Computed values

MgZnRhO4 in Imma, (011) surface, ending in half a plane of Rh over Zn / r²SCAN / tensile surface stress averaged over directions: -1.9 N/m
theta-alumina, Si–vacancy defect pair (Si_Al–V_Al) / PBE0 (remark: the host may rearrange around Si_Al–v_Al(+2); the host may rearrange around Si_Al–v_Al(+1)) / transition level above valence band (+2/+1): 0.49 eV
antimony trisulfide in C2/m, No. 12, interstitial H, at the chemical potential limit most favorable to the defect / r2SCAN+rVV10 with HSE06 band edges / formation energy with Fermi level in mid gap: 0.79 eV
monoclinic wolframite-type CuWO4 in P2/c, (110) surface, ending in O over O, from the bulk band edges / r²SCAN / ionization energy: 7.73 eV
monoclinic bismuth titanate, F substituting for O, 2a (0.57, 0.46, 0.67), allowed μ_i giving the lowest defect ΔH_f / r2SCAN with HSE06 band edges (remark: further charges may be stable) / formation energy with Fermi level in mid gap: -0.27 eV
Lu3AlO6 in R-3, (10-11) surface, ending in half a plane of Lu over O, from the bulk band edges / r²SCAN / ionization energy: 5.25 eV
defect spinel Ti3Zn2O8 / r²SCAN / formation energy: -2.82 eV per atom
Cd2SeS in I-42d, (110) surface, ending in Cd2SeS over Cd2SeS, from the bulk band edges / HSE06 / ionization energy: 6.45 eV
Al7ScN8 in Cm, No. 8, Mg substituting for Al, Wyckoff site 2a, x = 0.51, y = 0, z = 0.01 / r2SCAN with HSE06 band edges (remark: further charges may be stable) / transition level above valence band (0/-1): 1.11 eV / transition level below conduction band (0/-1): 4.23 eV
chalcopyrite-type CuPN2, interstitial H, chemical potentials set by the host's decomposition products / r2SCAN with HSE06 band edges (remark: further charges may be stable) / formation energy with Fermi level in mid gap: 2.38 eV
C14H20N2NaO2P in Cc, neutral N vacancy, site 4a at 0.45 0.53 0.14, N-rich / r2SCAN+rVV10 / unrelaxed formation energy: 4.03 eV / change of net moment: 1 μB
weberite-type NbLa3O7 in Pnma, No. 62, (010) surface, terminated by La over 2 O / r²SCAN / tensile surface stress averaged over directions: -0.6 N/m
Rb2RuO4 in Pnma, (001) surface, ending in Rb over 2 O / r²SCAN / moment within spheres of topmost atoms (Ru): 0.80 μB
CsCdBr3 in P63/mmc, Pr on Cd's site / r2SCAN+rVV10 with HSE06 band edges / emission width at 300 K (hole capture at charge 0): 0.61 eV
Ruddlesden-Popper barium orthostannate in I4/mmm, No. 139 / r²SCAN / volume: 16.4 Å³ per atom; vs observed: volume = 16.17 Å³/atom (diffraction)
carbon in Fd-3m, No. 227, Ge–O defect pair (Ge_C–O_C) / HSE06 / binding energy (positive if they attract) (Ge_C(0) + O_C(+2) → Ge_C–O_C(+2)): 1.95 eV / binding energy (positive if they attract) (Ge_C(0) + O_C(+1) → Ge_C–O_C(+1)): 2.03 eV / binding energy (positive if they attract) (Ge_C(0) + O_C(0) → Ge_C–O_C(0)): 2.02 eV / binding energy (positive if they attract) (Ge_C(0) + O_C(-1) → Ge_C–O_C(-1)): 2.47 eV / binding energy (positive if they attract) (Ge_C(0) + O_C(-2) → Ge_C–O_C(-2)): 3.14 eV
HfSiO4 in I41/amd, In migration by the interstitial mechanism, zircon-type, charge +3 / HSE06 / migration barrier (along [0 0 1]): 0.47 eV
Rb2PdF6 in Fm-3m, interstitial Li / r2SCAN with HSE06 band edges (remark: further charges may be stable; Its formation energy is below zero at every Fermi level, so either the crystal takes up this defect in bulk, or a competing phase that would limit it isn't listed) / emission width at 300 K (hole capture at charge 0): 0.71 eV
CaZnGe in P-6m2, (0001) surface, ending in Ca over ZnGe / r²SCAN / work function: 3.21 eV
Al8SbAs7 in F-43m, No. 216, native Sb interstitial / HSE06 / emission width at 300 K (hole capture at charge 0): 0.39 eV
Zn3Sb4O6F6 in I-43m, No. 217, (310) surface, terminated by O (out of O2F2) over Sb, Sb, OF2 (out of O2F2), ZnO2, O2F (out of O2F2) and Sb, from the bulk band edges / r²SCAN / ionization energy: 7.02 eV
α-boron suboxide, vacancy on the O sublattice, at the chemical potential limit most favorable to the defect / r2SCAN with HSE06 band edges / formation energy with Fermi level at valence band top (charge 0): 0.74 eV / formation energy with Fermi level at valence band top (charge -1): 4.07 eV
wurtzstannite copper cadmium germanium sulfide, (120) surface, terminated by Ge over CuS / r²SCAN / outer atoms move out from slab middle (Ge): -0.83 Å
Sr2Hf3O8 in C2/m, interstitial Hf / r2SCAN with HSE06 band edges / unpaired electrons (charge +4): 0.00 / unpaired electrons (charge +3): 1 / unpaired electrons (charge +2): 0.00 / unpaired electrons (charge +1): 1 / unpaired electrons (charge 0): 0.00 / unpaired electrons (charge -1): 1
BaAs2 in Pc, Sn on As's site, site 2a at 0.9 0.35 0.71 / r2SCAN+rVV10 with HSE06 band edges / unpaired electrons (charge 0): 1 / unpaired electrons (charge -1): 0.00
Ga5W2 in P4/mbm, No. 127, (100) surface, terminated by a half layer of Ga over Ga and W / r²SCAN / outer atoms move out from slab middle (Ga): 0.06 Å
RhSr2 in Fm-3m, No. 225, (100) surface, terminated by a half layer of Rh over 2 Sr / r²SCAN / work function: 3.31 eV
SrMgB2O5 in P21/c, Tb on Sr's site, in the growth that favours it most / r2SCAN with HSE06 band edges / formation energy with Fermi level at valence band top (charge +1): -3.33 eV / formation energy with Fermi level at valence band top (charge 0): 2.48 eV / formation energy with Fermi level at valence band top (charge -1): 7.51 eV
Mg5Se4S in Immm, (105) surface, ending in Mg5Se4S over Mg5Se4S, from the bulk band edges / r²SCAN / ionization energy: 5.20 eV
Si2ON2 in Cmc21, interstitial Si / HSE06 / emission width at 300 K (hole capture at charge 0): 0.81 eV
strontium indium sulfide in Fddd, No. 70, vacancy on the In sublattice, Wyckoff position 32h (0.09, 0, 0.95), at the chemical potential limit most favourable to the defect / r2SCAN+rVV10 with HSE06 band edges (remark: further charges may be stable) / formation energy with Fermi level in mid gap: 2.20 eV
wurtzite CdSe in P63mc, interstitial Cd / DD-RSH-CAM (remark: further charges may be stable) / emission width at 300 K (hole capture at charge +1): 0.39 eV